ordered WS0.5Se1.5 [P3m1], -2.4% biaxial strain parallel to (0001) / rev-vdW-DF2 (remark: doubtful) / hole effective mass (harmonic mean over directions): 1.046 m₀
N1 Ti1, +2.4% biaxial strain parallel to (111) / LDA / N(E) within ~0.2 eV of EF: 0.424 states/eV per atom / mean Fermi speed: 6.920 10⁵ m/s
S1 Se1 Te2 W2 [P3m1] / vdW-DF (remark: doubtful: it includes the strain energy of another functional's geometry) / E_form: -0.2 eV/atom
ZrNi2Sb [P63/mmc] / SevenNet-0 (machine-learned potential) (remark: without LO-TO splitting) / highest-frequency Γ mode without LO–TO splitting: 173 1/cm
As2 Mg1 S6 Ti1 [R3] / PBEsol (remark: doubtful) / length of lattice vector c: 17.41 Å
Ba1 Cu2 Ge1 O4 [P-3m1] / PBE / magnetic moment: 0.1 μB/atom
Al9 Co2 Eu1 [P6/mmm] / PBE / a: 7.877 Å / length of lattice vector c: 3.878 Å / ρ_calc: 4.085 g/cm^3 / ⟨dNN⟩: 2.510 Å / minimum first-shell distance around Eu: 3.490 Å / d_max from Eu to its first coordination shell: 3.939 Å; vs experiment: a = 7.865, c = 3.898 Å (293 K, diffraction)
B20 RuSi, under biaxial strain of +1.5% in the (001) plane, other dimensions fixed / CHGNet 0.3.0 (machine-learned potential) / elastic strain energy: 4.586 meV/atom / mean in-plane stress (negative in compression): 3.503 GPa